Calculated properties

When Ba2TlBr5 (I4/mcm) is calculated with r²SCAN+rVV10, the density is 5.37 g/cm³, the decomposition energy ΔEd (compound minus competing phases) is 56 meV/atom and the crystal binding energy relative to isolated atoms is 3.88 eV per atom.

When Al8Mn4Y (I4/mmm) is calculated with r²SCAN, the formation energy from the elements is -0.37 eV per atom.

In experiments on ZrFeCl6 (P-31c), the volume is 25.20 Å³/atom (diffraction). When ZrFeCl6 (P-31c) is calculated with r²SCAN+rVV10, the atomic volume is 24.5 Å³/atom.

When CuSr2O3 (Immm) is calculated with GGA-PBE, the formation energy from the elements is -2.08 eV per atom.

When ZnNaP (P63/mmc) (element: Na) is calculated with PBEsol, harmonic, the lowest non-acoustic phonon frequency at Γ using the PBEsol functional (negative values denote imaginary modes) is 63 cm⁻¹, the PBEsol maximum zone-center phonon frequency without the nonanalytic term is 346 cm⁻¹, the lowest phonon frequency at cell-doubling q-points (PBEsol, negative if imaginary) is 42 cm⁻¹, the most negative phonon frequency (PBEsol, 0 if no imaginary modes) is 0 cm⁻¹, the maximum lattice vibrational frequency at the PBEsol level is 388 cm⁻¹ and the mean vibrational frequency calculated with the PBEsol functional is 180 cm⁻¹.

When Ni4YSi (Cmmm) (element: H) is calculated with the filling of voids (r²SCAN), in part estimated by learned potentials, the energy above competing phases after full H insertion is 50 meV/atom.

We ran r²SCAN on SrRh2B2 (Fddd) and found that its formation energy from the elements is -0.65 eV per atom.

When Ni5ZnB4 (C2/m) is calculated with GGA-PBE, the G is 89 GPa and the elastic modulus is 235 GPa.

When CdSb2 (I4122) is calculated with r²SCAN+rVV10, the atomic volume is 31.4 Å³/atom.

We ran r²SCAN on Ti2BaO5 (C2) and found that its formation energy from the elements is -3.39 eV per atom.

We ran PBEsol+DMFT at 600 K with a fixed double counting on TiNaSb (P4/nmm) (double counting: fixed, kelvin: 600) and found that its magnetic-ion PDOS normalized to the total DOS at the poorer DMFT gap edge (0 when the gap is absent or determined by a wide band) is 0.0 %.

We ran r²SCAN on Ti5P3H (P63/mcm) and found that its magnetic moment is 0.19 Bohr magnetons per atom.

When Al2Cr4S7 (P1) is calculated with r²SCAN, the density is 3.30 g/cm³, the decomposition energy ΔEd (compound minus competing phases) is 53 meV/atom, the crystal binding energy relative to isolated atoms is 4.21 eV per atom and the DOS at the Fermi level is 0.05 per eV per atom.

When CsFe2F7 (P4/mmm) is calculated with r²SCAN+U fit to orders, the spin-wave bandwidth (total-energy mapping method) is 53 meV, the Curie-Weiss temperature from energy mapping is -539 K, the spin-wave velocity (total-energy mapping) is 20.3 km/s and the Néel temperature in the mean-field approximation from a fit to the energies of magnetic configurations is 517 K.

We ran r²SCAN on KLa4BiSe8 (I-4) and found that its magnetic moment is 0.00 Bohr magnetons per atom.

We ran PBE force theorem on Cr2CCl2 (P-3m1) (transition: Néel) and found that its θCW (magnetic force theorem) is -153 K, its magnon bandwidth from the magnetic force theorem is 431 meV and its spin-wave velocity (magnetic force theorem) is 74.2 km/s.

When VMnK2Br6 (P21/c) is calculated with r²SCAN+U, the atomic volume is 28.8 Å³/atom.

When Sc3CNF2 (P21/m) (compare: mixture) is calculated with RPBE, the RPBE equilibrium volume is 14.76 Å³/atom and the ΔEf (RPBE) is -2.172 eV per atom.

Experiment gives RbI (Fm-3m) a volume of 49.21 Å³/atom (diffraction). We ran GGA-PBE on RbI (Cmcm) and found that its atomic volume is 48.8 Å³/atom.

We ran an optimally tuned hybrid (PBE-based, with a spin-orbit correction) on Cs2Se2 (P-62m) and found that its calculated direct–fundamental bandgap difference (optimally tuned hybrid functional) is 0.20 eV.

We ran r²SCAN+rVV10 on Bi2RbBrF6 (Cmmm) and found that its magnetic moment is 0.00 Bohr magnetons per atom.

When RuNaGe (I-42m) is calculated with r²SCAN, the density is 5.78 g/cm³, the decomposition energy ΔEd (compound minus competing phases) is 50 meV/atom, the crystal binding energy relative to isolated atoms is 3.88 eV per atom and the DOS at the Fermi level is 0.64 per eV per atom.

We ran HSE on CuTiO3 (P4/nmm) and found that its calculated minimum vertical gap between the valence and conduction bands is 2.06 eV.

When CrAsO4 (Imma) is calculated with r²SCAN+U, the density is 4.13 g/cm³.